First-principles data

Calculations on trigonal Hg4Se5TeZn2 in P3m1 (+1% biaxial strain in the (10-10) plane) with Stillinger-Weber (force field) (remark: without LO-TO splitting) yield a highest optical phonon frequency at Γ of 308 cm^-1.
Calculations on cubic Hf-Mo-Fe compound Hf2MoFe in Fm-3m with HSE (remark: without LO-TO splitting) yield a highest optical phonon frequency at Γ of 193 cm^-1.
Calculations on tetragonal Au2CdSiTe4 in I-42m with PET-OMAD-S (machine-learned potential) (remark: without LO-TO splitting) yield a highest optical phonon frequency at Γ of 327 cm^-1.
With GGA-PBEsol, we obtain for TiIrSi2 in Pmn21 (remark: without LO-TO splitting) a highest optical phonon frequency at Γ of 417 cm^-1.
With r²SCAN+rVV10, we obtain for Tl3TeCl in C2/m (remark: without LO-TO splitting) a highest optical phonon frequency at Γ of 136 cm^-1.
Calculations on cubic Ti-Ta-Cr compound TiTaCr4 in F-43m (+2% biaxial strain in the (110) plane) with MACE-MPA-0 (machine-learned potential) (remark: without LO-TO splitting) yield a highest optical phonon frequency at Γ of 293 cm^-1.
With r²SCAN, we obtain for CaZnOS in P63mc (remark: without LO-TO splitting) a highest optical phonon frequency at Γ of 621 cm^-1.
Calculations on orthorhombic Cd3SeTe3Zn in Pmm2 with GGA-PBEsol (remark: without LO-TO splitting) yield a highest optical phonon frequency at Γ of 184 cm^-1.
Calculations on tetragonal Ag-Al compound Ag8Al in I4/mmm (-3% biaxial strain in the (110) plane) with SevenNet-l3i5 (machine-learned potential) (remark: without LO-TO splitting) yield a highest optical phonon frequency at Γ of 188 cm^-1.
With MACE-MPA-0 (machine-learned potential), we obtain for cubic Au-Cu compound Au7Cu in Fm-3m (remark: without LO-TO splitting) a highest optical phonon frequency at Γ of 151 cm^-1.
Calculations on cubic cesium sodium arsenide CsNa2As in Fm-3m with AM05 (remark: without LO-TO splitting) yield a highest optical phonon frequency at Γ of 136 cm^-1.
As measured, CrSi2 (P6222) has a highest zone-centre phonon of 456 cm⁻¹ (the highest Raman-active mode, at 295 K, by Raman spectroscopy, on a single crystal). Calculations on orthorhombic chromium silicide CrSi2 in Fddd (+2% biaxial strain in the (001) plane) with HSE (remark: without LO-TO splitting) yield a highest optical phonon frequency at Γ of 526 cm^-1.
Calculations on trigonal HfMoS3Te in P3m1 (at 3 GPa) with rVV10 (remark: without LO-TO splitting) yield a highest optical phonon frequency at Γ of 418 cm^-1.
With r²SCAN, we obtain for rhombohedral Zn-Pb compound Zn5Pb in R32 (remark: without LO-TO splitting) a highest optical phonon frequency at Γ of 188 cm^-1.
Experiment gives unstrained CSi (3-layer polytype, F-43m) a highest zone-centre phonon of 795 cm⁻¹ (Raman). With r²SCAN, we obtain for 27R-CSi (-1.6% biaxial strain in the (0001) plane) (remark: without LO-TO splitting) a highest optical phonon frequency at Γ of 981 cm^-1.
Calculations on tetragonal GeMg2P4Si in I-4 with GGA-PBEsol (remark: without LO-TO splitting) yield a highest optical phonon frequency at Γ of 469 cm^-1.